formula  space group  case  functional  calculated minimum direct band gap [eV]  experiment
phosgenite-type Pb2CO3Br2  -  under an applied pressure of 7.5 GPa  HSE06@PBE  3.633  -
Pb4SSe3  Pm  under an applied pressure of 2 GPa  rev-vdW-DF2  0.674  -
aragonite-type lead carbonate  -  with the lattice vectors of CaCO3  SCAN  3.071  unstrained PbCO3 (Pnma): band gap 4.4 eV
Al6As2PSb3  Cm  -  HSE06@PBE  1.092  -
HZO  C2/m  -  HSE  5.973  -
Na3LiS4  P-3m1  +1.2% (0001) biaxial strain  GW (G0W0@PBE)  2.991  -
Sr2ZrHfO6  Amm2  under an applied pressure of 4 GPa  AM05  3.755  -
MgGeO3  C2/m  -0.75% uniaxial strain along [100]  HSE06@PBE  4.480  unstrained MgGeO3 (Pbca): optical gap 5.68 eV (polycrystal, 295 K, diffuse reflectance)
SrCaTi2O6  Cmmm  with the lattice vectors of SrCaZr2O6  GGA-PBE  1.720  -
YLuSi2O7  C2  under an applied pressure of 4.5 GPa  HSE  6.702  -
SrSnTi2O6  P4/mmm  under an applied pressure of 8 GPa  r2SCAN+rVV10  1.798  -
La4Ti3O12  R-3  -  HSE  4.535  band gap 3.95 eV (powder, diffuse reflectance onset)
boron nitride  P-6m2  +1% uniaxial deformation along [11-20]  GW (G0W0@PBE)  5.858  BN (hexagonal (layered), P63/mmc): smallest direct gap 6.42 eV (film, 300 K, photocurrent excitation spectroscopy)
BiSbSeTe2  -  two-dimensional structure, biaxially strained in plane by -3%  r2SCAN+D3(BJ)  1.399  -
SnBi2Te4  R-3m  -  LDA  0.275  -
Mg4Zn3O7  R-3m  +1.5% uniaxial strain along [1-100]  GGA-PBEsol  1.869  -
BaFBr  P4/nmm  with the lattice vectors of BaFCl  r²SCAN  5.249  unstrained BaFBr (P4/nmm): optical gap 7.6 eV (excitation spectrum threshold)
alpha-quartz GeO2  P3221  -  GGA-PBEsol  3.413  band gap 6.6 eV (hexagonal, quartz type)
In2ClI  Amm2  -  LDA (VWN)  1.159  -
AsSbSeTe2  -  two-dimensional structure  HSE03  1.088  -
tantala  Cmmm  -  PBE0@PBE  5.238  Ta2O5 (Amm2): band gap 4.0 eV (powder, diffuse reflectance)
InSbSeTe2  -  two-dimensional structure, with the lattice vectors of BiSbSeTe2  HSE  1.260  -
PbSc2B2O7  R32  -1% uniaxial strain along [0001]  GGA-PBEsol  4.249  -
Bi2PbTiO6  Pmm2  -  PBE0  3.348  -